How well do first-principles methods describe orthorhombic AgNbO3 (Pbcm)?

Volume
- calculated, revPBE+D3: 12.3 Å³/atom
- calculated, vdW-DF-cx: 12.09 Å³/atom
- calculated, vdW-DF3-opt2: 12.21 Å³/atom
- calculated, hybrid DFT (HSE06): 12.26 Å³/atom
- calculated, DFT (PBEsol): 12 Å³/atom
- calculated, PBE0: 12.25 Å³/atom
- calculated, DFT (r2SCAN): 12.24 Å³/atom
- calculated, r²SCAN+rVV10: 12.09 Å³/atom
- calculated, BEEF-vdW: 12.88 Å³/atom
- calculated, RPBE: 13.24 Å³/atom
- calculated, AM05: 12.08 Å³/atom
- calculated, DFT (LDA): 11.6 Å³/atom
- calculated, revPBE: 13.04 Å³/atom
- calculated, DFT (PBE): 12.62 Å³/atom
- experiment: 12.15 Å³/atom (292 K, diffraction)

Band gap
- calculated, TASK, on the r²SCAN structure: 2.42 eV
- calculated, DFT (r2SCAN): 2.09 eV
- calculated, B3LYP, on the r²SCAN structure: 3.52 eV
- calculated, PBE0: 4.11 eV
- calculated, TASK: 2.31 eV
- calculated, DFT (PBEsol): 1.57 eV
- calculated, BEEF-vdW: 2.19 eV
- calculated, revTPSS: 1.62 eV
- calculated, DFT (PBE): 1.91 eV
- calculated, PBEsol-1/2, on the r²SCAN structure: 3.53 eV
- calculated, DFT (LDA): 1.39 eV
- calculated, AM05: 1.68 eV
- calculated, r²SCAN with its own U and V, on the r²SCAN structure: 2.92 eV
- calculated, hybrid DFT (HSE06): 3.33 eV
- experiment: 2.8 eV (polycrystal, UV-vis absorption)